{"formula": "Cu₂Sr₂GeSi", "sg": "P4mm", "xc": "r2SCAN", "density of states within about 0.4 eV of the Fermi level [states/eV per atom]": 0.456}
{"formula": "GaZn₂Ti₃", "sg": "P4/mmm", "case": "(101)-oriented surface, slab thickness = 8.1 Å", "xc": "HSE06", "work function [eV]": 3.82}
{"formula": "Mg₂PN₃", "sg": "Cmc2₁", "case": "Au on the P site, 16.7% Au doping", "xc": "HSE06", "calculated widest gap near the Fermi level [eV]": 2.678, "calculated gap between filled and empty levels [eV]": 1.052, "net spin moment of the cell [μB]": 2, "largest spin moment on one atom [μB]": 0.459, "experiment": "undoped Mg2PN3 (Cmc21): band gap 5.0 eV (powder, diffuse reflectance)"}
{"formula": "copper(II) tungstate (CuWO₄)", "sg": "P2₁/c", "xc": "N12", "remark": "not the ground state; doubtful: it includes the strain energy of another functional's geometry", "formation energy [eV per atom]": -1.44, "experiment": "CuWO4 (P-1): formation enthalpy -1105 kJ/mol (298 K)"}
{"formula": "TaY₃O₇", "sg": "Cmcm", "case": "Sr on the Y site (8-fold site), 1/12 substitution", "xc": "MACE-MPA-0 (machine-learned potential)", "substitution energy [eV]": 1.87}
{"formula": "L21 AlPd₂Sc", "case": "Ga on the Al site, 1/8 substitution", "xc": "r2SCAN+SOC", "substitution energy [eV]": 0.31}
{"formula": "Nb₅S₄", "sg": "I4/m", "case": "(101)-oriented surface, slab thickness = 12.5 Å", "xc": "r2SCAN+SOC", "density of states within about 0.2 eV of the Fermi level [states/eV per atom]": 0.539}
{"formula": "AlGaNiRu", "sg": "Pmmm", "case": "Sn on the Al site, 25% Sn doping", "xc": "N12", "density of states within about 0.4 eV of the Fermi level [states/eV per atom]": 0.398}